Calculated properties

* AlAsO4 in P21, (100) surface, 13.3 Å film: optPBE-vdW (remark: doubtful: a missing or small moment may come from starting with too little spin, or none) vacuum work function 7.53 eV
* Y5Sc4Rh4(101) slab in I4/m, no. 87, 3.9 Å thick: PET-MAD-S 1.6 (machine-learned potential) surface energy 1.15 J m-2
* CoAg in P-3m1, no. 164, Fe atom occupying a Co lattice site (3-fold site), with 6.25% iron: r2SCAN+rVV10 density of electronic states g(E) within roughly 0.4 eV on either side of the Fermi level 0.612 states/eV per atom, max. atomic spin moment m_s 3.100 μB
* NiCu2Zn3 in P-3m1, no. 164, neutral Zn vacancy (next to 5 Cu and 3 Ni), simulation box of 36 atoms: HSE12s density of electronic states g(E) within roughly 0.4 eV on either side of the Fermi level 0.277 states/eV per atom
* Au4Cu in I4/mmm, no. 139: GGA-PBEsol E_f -0.03 eV/atom
* ZrPtGe in Pnma: r²SCAN mean atomic volume 17.1 Å³ per atom [experimental value: volume 16.91 Å³/atom (295 K, diffraction)]
* NiCo2Ge2(11-20) slab in P-6m2, no. 187, 5.8 Å thick: r²SCAN (remark: not the ground state) average nearest-neighbour interatomic distance 2.369 Å, z_max − z_min of the slab's atomic positions 4.268 Å, smallest interatomic separation 2.313 Å
* ordered CdS0.4Se0.4Te0.2 in Cm, no. 8: Stillinger-Weber (force field) incompressibility 54 GPa